With PET-MAD-S 1.6+D3(BJ) (machine-learned potential), we obtain for SSb₄Se₃Te₂ (Cm) a shear modulus (Hill average) of 17.59 GPa, a Young's modulus (Hill average) of 44.21 GPa, a highest zone-centre vibration of the computed cell of 235.9 cm⁻¹, an energy of mixing from Sb4Se3Te3 and Sb4Se3S3 in the P-1 structure of 10.95 meV/atom and a Poisson's ratio (Hill average) of 0.257.

With PBEsol, we obtain for NbAl intermetallic (P6̄m2) a density of states within about 0.2 eV of the Fermi level of 0.682 states/eV per atom and a mean Fermi velocity of 4.759 10⁵ m/s.

With RPBE, we obtain for a (010)-oriented surface of iron nickel boride FeNiB₂ (Amm2) (8.6 Å slab) a net moment of 0.34 μB per atom.

As measured, FeCo2O4 (Fd-3m) has a saturation moment per atom of 0.14 μB (spinel, 0 K). Calculations on FeCo2O4 (Fd-3m) with RPBE yield a net moment of 0.57 μB per atom.

Calculations on a (111)-oriented surface of iridium silicide IrSi₂ (Fm3̄m) (6.6 Å slab) with r2SCAN yield a density of states within about 0.2 eV of the Fermi level of 0.476 states/eV per atom.

Calculations on the (112̄0) GeMgN₂ surface (R3m) (6.4 Å slab) with PBE yield an ionization potential of 5.07 eV.

With PBE, we obtain for FePd3 (Pmmm) (remark: without LO-TO splitting) a top optical phonon of 208 cm⁻¹.

With r2SCAN, we obtain for the (100) ZrGa2-type Al₂Ti surface (3.9 Å slab) a density of states within about 0.2 eV of the Fermi level of 0.684 states/eV per atom.

With r2SCAN, we obtain for Al₄AsP₂Sb (Pm) an energy of formation of -0.53 eV per atom.

With HSE06, we obtain for a sheet of AuScSSe (P3m1) (3 layers) (remark: doubtful: the run may have ended in a false, metastable or unconverged electronic or spin state) a calculated smallest direct gap of 0.206 eV.

Calculations on the point defect Pbᵢ⁰ in barium lead zirconium oxide BaPbZr₂O₆ (Amm2) (30 atoms per supercell) with HSE06@PBE yield a calculated widest gap near the Fermi level of 1.361 eV and a calculated gap between filled and empty levels of 0.682 eV.

With PBEsol, we obtain for S substituting for N in TiMoN (C2/c) (1 in 10) a density of states within about 0.4 eV of the Fermi level of 0.557 states/eV per atom.

Calculations on chalcopyrite As₂MgSn (I4̄2d) with PBEsol yield an energy of formation of -0.27 eV per atom.

Calculations on TiSiC2 (R3m) with r2SCAN yield a calculated widest gap near the Fermi level of 1.567 eV and a calculated gap between filled and empty levels of 1.567 eV.

With PBE, we obtain for a neutral Al vacancy (site 2 of 6) in Al6PAs3Sb2 (Cm) (36-atom cell) a mean outward shift of the defect site's first shell of neighbours of -0.216 Å and a largest shift of a host atom of 0.550 Å.

Calculations on the point defect V_Cd⁰ in YPtCd intermetallic (I4mm) (pure-element reservoirs, 27-atom supercell) with PBEsol yield a defect formation energy of 0.09 eV.

When MgZn2O3 (alloy, P63mc) is measured, the band gap is 3.99 eV (film, optical transmission). Calculations on the magnesium zinc oxide MgZn₂O₃ (P3m1) with PBEsol0 yield a calculated widest gap near the Fermi level of 3.689 eV and a calculated gap between filled and empty levels of 3.689 eV.

With PET-OMat-S (machine-learned potential), we obtain for Al₃Ga₂In₃N₇P (Cm) a bulk modulus of 131 GPa.

Calculations on a two-dimensional crystal of Ge₂Sb₄SeTe₇ (Cm) (1L) with HSE06@PBE yield a calculated smallest direct gap of 0.791 eV.

With PBEsol, we obtain for a (100)-oriented surface of potassium aluminum fluoride KAlF₄ (I4̄m2) (18.3 Å slab) an ionization potential of 8.85 eV.

With PBE, we obtain for the (112̄0) AsGaInN surface (R3m) (3.8 Å slab) an electron affinity of 3.74 eV.

Calculations on the (001) surface of CoAl2 (I4/mmm) (8.3 Å film) with r2SCAN yield a calculated band gap of 0.00 eV.

Calculations on SnGeSi2O8 (C2) with PBE (remark: doubtful: it includes the strain energy of another functional's geometry) yield an energy of mixing from GeSiO4 and SnSiO4 in the C2221 structure of 1.156 meV/atom.

With PBEsol, we obtain for a (110)-oriented surface of zirconium titanium silicide ZrTiSi₄ (F222) (4.2 Å slab) (remark: doubtful) a density of states within about 0.2 eV of the Fermi level of 0.444 states/eV per atom.

Calculations on the (100) surface of ZrO2 (Pca21) (7.9 Å film) with PBEsol yield a mean distance to the nearest neighbour of 2.019 Å, a distance between the film's outermost nuclei of 7.163 Å and a shortest distance between two atoms of 2.013 Å.

With PET-OMat-S (machine-learned potential), we obtain for the (110) surface of ZrCd2 (I4/mmm) (4.4 Å film) a surface energy of 1.00 J/m².

Calculations on a (112̄0)-oriented surface of magnesium cadmium oxide MgCd₂O₃ (P3m1) (6.9 Å slab) with HSE06@PBE yield an electron affinity of 4.50 eV.

With PBEsol, we obtain for hexagonal close-packed Pb a density of states within about 0.2 eV of the Fermi level of 0.567 states/eV per atom and a mean Fermi velocity of 11.19 10⁵ m/s.

Calculations on a (110) film of Na2HgO2 (about 7 Å thick, with Pb for the outermost Hg) with HSE06 yield a calculated band gap of 2.35 eV.

With PBE, we obtain for Al₂Ga₂O₈Si (Cm) a lattice constant a of 12.23 Å, a lattice constant b of 2.931 Å and a lattice constant c of 9.282 Å.

Calculations on the (100) surface of InAl2P3 (I-4m2) (4.0 Å film) with HSE06@PBE yield an electron affinity of 3.47 eV.

With WC, we obtain for Fe2RuCo3Ni6 (Cm) a calculated band gap of 0.00 eV.